Calculated properties

Crystal & Symmetry & System & Theory & Remark & Result & expt. \\
\hline
Cd2AsCl & R3m & - & PBE+D3(BJ) & - & heat of formation -0.37 eV/atom & - \\
F$_2$OSn$_2$ & C2/m, monoclinic & - & rev-vdW-DF2 & - & atomic volume 18.7 Å³/atom & volume = 18.87 Å³/atom (diffraction) \\
InCu7O4 & P2/m & +1.5% uniaxial strain along [001] & SevenNet-0+D3(BJ) (machine-learned potential) & doubtful: it relaxed to a cell whose proportions differ from the given one's by over 8% & E(ε) − E(0) 0.569 meV/atom; uniaxial normal stress (compression negative) 0.931 GPa & - \\
InGaAl2N4 & P3m1 & - & LDA & - & B$_0$ 187 GPa & - \\
NiCu3 & C2/m & - & LDA & - & calculated E$_{gap}$ 0.00 eV & Cu0.75Ni0.25 (alloy, Fm-3m): band gap = 0 eV (metallic, no gap) \\
PbGe3 & P-6m2 & - & PBEsol & - & mass density 6.545 g/cm^3; average nearest-neighbor distance 2.513 Å; unit cell dimension a 4.220 Å; c lattice constant 13.98 Å; average nearest-neighbor distance at the 4-coordinate Pb site 2.736 Å & - \\
F$_7$GdZr & P2$_1$, monoclinic & - & PBE+U & - & unit cell dimension a 6.166 Å; b 5.910 Å; c lattice constant 8.414 Å; lattice parameter β (conventional cell) 103.1 deg & - \\
iron platinum (FePt) & Pm-3m, cubic & - & PBEsol & not the ground state & net spin moment 1.70 μB/atom & FePt (L1_0, P4/mmm): saturation moment per atom = 1.7 μB (approximate value, magnetometry) \\
LiGaSTe & Aem2 & - & PET-OMat-S (machine-learned potential) & - & heat of formation -0.77 eV/atom & - \\
SbScTe$_3$ & - & ultrathin sheet & PBE & - & electron effective mass m* 0.47 m_e & - \\
rhenium hexachloride (ReCl$_6$) & R-3, rhombohedral & P = 2 GPa & r2SCAN+rVV10 & - & (V − V$_0$)/V$_0$ -7.471 % & - \\
M'-YTaO4 & P2/c & +3% biaxial strain in the (100) plane, other dimensions held & PBE & - & electron effective mass m* 1.99 m_e & - \\